Computed values

We ran DFT (LDA) on monoclinic yttrium orthoaluminate (space group #11) and found that its Debye temperature from elastic constants is 541.8 K.
When tetragonal Nb8Te3Se (space group #107) is calculated with r²SCAN+D3(BJ)-ATM, the E_form is -0.4 eV per atom.
When C15 HfNi2 (space group Fd-3m) is calculated with r²SCAN+rVV10, the cell volume per atom is 13 Å3/atom. In experiments on HfNi2 (Fd-3m), the volume is 13.72 Å³/atom (diffraction).
We ran AM05 on tetragonal Cr3Cu2 (space group #139) (pressurized to 4 GPa) (remark: doubtful) and found that its total magnetic moment per atom is 0.6 μB per atom.
We ran DFT-PBEsol on tetragonal Rb5AuO2Te (space group #123) and found that its shear modulus (VRH average) is 10.14 GPa, its Young's modulus (Voigt–Reuss–Hill average) is 26.42 GPa, its C11 is 40.63 GPa, its C12 is 8.19 GPa and its C13 is 13.17 GPa.
We ran DFT-r2SCAN on monoclinic Ga4NP2As (space group #8) (biaxial ε∥ = +1.2%, (001) plane) and found that its frequency of the lowest Γ-point optical mode (negative values denote imaginary frequencies) is 80.53 1/cm.
We ran rev-vdW-DF2 on tetragonal CrFe2ScN (space group #123) and found that its E_form is -0.3 eV per atom.
When tetragonal TaRhIr2 (space group #123) is calculated with DFT-PBEsol (remark: without LO-TO splitting), the highest-frequency Γ mode without LO–TO splitting is 214 1/cm.
When NbRh3 (space group Pm-3m) (-1.5% biaxial strain in the (110) plane) is calculated with DFT-HSE06, the cell volume per atom is 14 Å3/atom. Experimentally, unstrained NbRh3 (Pm-3m) has a volume of 14.43 Å³/atom (diffraction).
When tetragonal LuNbSi (space group #129) is calculated with DFT-r2SCAN, the cell volume per atom is 20 Å3/atom.
We ran MS2 on trigonal MoGe2C3 (space group #156) (in the MoSi2C3 lattice) and found that its average DOS within approximately ±0.2 eV of the Fermi level is 0.185 states/eV per atom.
We ran CHGNet 0.3.0 (machine-learned potential) on trigonal RbNiSbF6 (space group #143) and found that its C44 is 5.92 GPa, its isotropic Poisson ratio (VRH) is 0.314, its longitudinal wave velocity of the polycrystalline aggregate is 2.674 km s⁻¹, its transverse elastic wave velocity in the polycrystal is 1.394 km s⁻¹ and its Debye temperature from elastic constants is 174.4 K.
We ran DFT-PBEsol on rhombohedral Mg2AsH (space group #166) and found that its calculated direct band gap is 2.018 eV.
We ran MS-B86bl on Mg2NiN2 (space group C2/m) and found that its average DOS within approximately ±0.2 eV of the Fermi level is 0.143 states/eV per atom.
We ran EAM (force field) on FeAu2Cu (space group P4/mmm) and found that its shear modulus (VRH average) is 40.15 GPa, its Young's modulus (Voigt–Reuss–Hill average) is 110.3 GPa, its C11 is 226.2 GPa, its C12 is 104.2 GPa, its C13 is 131.5 GPa and its C33 is 149.0 GPa.
When rhombohedral La2PbSnO6 (space group #148) is calculated with DFT-PBEsol (remark: without LO-TO splitting), the highest-frequency Γ mode without LO–TO splitting is 589 1/cm.
When tetragonal YNi2SiP (space group #107) is calculated with DFT (LDA) (remark: doubtful: it includes the strain energy of another functional's geometry), the E_form is -1.1 eV per atom.
We ran DFT-r2SCAN on monoclinic Rb2HfCl2Br4 (space group #12) and found that its cell volume per atom is 33 Å3/atom.
When rhombohedral Sc2AuAl3 (space group #166) is calculated with DFT-PBEsol, the cell volume per atom is 18 Å3/atom.
When tetragonal NaGaPbO4 (space group #82) is calculated with MACE-MPA-0 (machine-learned potential), the cell volume per atom is 18 Å3/atom.
We ran DFT-r2SCAN on tetragonal Mg3TiIr4 (space group #123) and found that its cell volume per atom is 15 Å3/atom.
When monoclinic Mg2Sn2PAs3 (space group #5) is calculated with optB86b-vdW, the cell volume per atom is 27 Å3/atom.
When hexagonal Cu2Si (space group #189) is calculated with r²SCAN+rVV10, the average DOS within approximately ±0.2 eV of the Fermi level is 0.221 states/eV per atom.
When rhombohedral InAlO3 (space group #160) is calculated with DFT-r2SCAN, the cell volume per atom is 11 Å3/atom.